Computed values

BaZn2AgSi (I4mm) / PET-OMAD-S (machine-learned potential) / G_Hill 14.81 GPa / VRH-averaged elastic modulus E 40.83 GPa / elastic stiffness coefficient c11 100.2 GPa / elastic stiffness coefficient c12 25.90 GPa / elastic stiffness coefficient c13 56.11 GPa / elastic stiffness coefficient c33 53.96 GPa
beta-Sn3N4 / HLE17 / average electron effective mass 0.09 m_e
Cd3BeTeSe3 (R3m, rhombohedral) / MS2 / average electron effective mass 0.13 m_e
VAg3S3Se (R3m, rhombohedral) / MACE-MPA-0 (machine-learned potential) / formation energy per atom -0.4 eV atom⁻¹
Nb5Ge (Cmmm, orthorhombic) / HSE06 hybrid DFT / compression modulus 185 GPa
Heusler Co2MnGe, -3% biaxial strain in the (001) plane / DFT-LDA / computed band-gap energy 0.0 eV; vs observed: unstrained Co2MnGe (L21 Heusler, Fm-3m): band gap 0 eV (metallic, no gap)
Zn2MgBeS4 (P-42m, tetragonal) / r2SCAN meta-GGA / computed band-gap energy 3.5 eV
Zn3CdMgSe5 (Imm2, orthorhombic) / DFT (PBEsol) / m_h* (harmonic average over directions) 0.286 m_e / G_Hill 21.61 GPa / VRH-averaged elastic modulus E 57.69 GPa / Poisson's ratio ν_H in the Hill approximation 0.335 / longitudinal sound velocity v_l (polycrystalline) 4.172 km/s
Sr4SSe3 (Cmmm, orthorhombic) / DFT (PBEsol) / compression modulus 47 GPa
AuRb2Cl (Cmcm, orthorhombic), -1.2% uniaxial strain along [010] / r2SCAN meta-GGA / lowest Γ-point phonon frequency excluding acoustic modes (imaginary reported as negative) 23.11 cm^-1
ReNb2ZrS8 (P3m1, trigonal), +1.6% biaxial strain in the (0001) plane / HSE06+D3(BJ) / volume 19 A^3/atom
Sc2SiS (R-3m, rhombohedral) / BEEF-vdW / electronic density of states near the Fermi level (within about 0.2 eV) 0.299 states/eV per atom / avg. Fermi velocity v_F 4.405 10⁵ m/s